First-principles data

InGa2AlO6 [#8], +1.6% biaxial strain in the (001) plane by HSE06@PBE => calculated minimum direct energy gap 3.106 eV
silicon carbide [#186] by DFT-PBEsol => calculated minimum direct energy gap 2.977 eV; vs expt.: SiC (3C, F-43m): smallest direct gap 6.0 eV (298 K)
CaTiO2Se [P3m1] by DFT-HSE06 => calculated minimum direct energy gap 2.281 eV
Al8PAs7 [#6] by DFT-HSE06 => calculated minimum direct energy gap 2.150 eV
yttrium oxide [#167], on the lattice of In2O3 by HSE06@PBE => calculated minimum direct energy gap 6.766 eV; vs expt.: unstrained Y2O3 (Ia-3): band gap 5.7 eV
BaPbO2 [#28], +3% uniaxial strain along [100], other dimensions held by HSE06@PBE => calculated minimum direct energy gap 2.461 eV
AgHgSbS3 [#9], on the lattice of AgHgAsS3 by HSE06@PBE => calculated minimum direct energy gap 2.174 eV
Li5Cl4Br [#139] by DFT-PBEsol => calculated minimum direct energy gap 5.888 eV
cadmium chloride [#166] by DFT (LDA) => calculated minimum direct energy gap 3.288 eV; vs expt.: band gap 6.4 eV (single crystal, near-normal-incidence reflectance)
CdPbO2 [#99], at 4.5 GPa by HSE06@PBE => calculated minimum direct energy gap 2.494 eV
wurtzite lithium fluoride, -2% biaxial strain in the (0001) plane by GW (G₀W₀@PBE) => calculated minimum direct energy gap 12.23 eV; vs expt.: unstrained LiF (Fm-3m): band gap 13.7 eV (single crystal, direct)
Rb2Se3 [Cmc21], -2.25% uniaxial strain along [010] by HSE06@PBE => calculated minimum direct energy gap 1.383 eV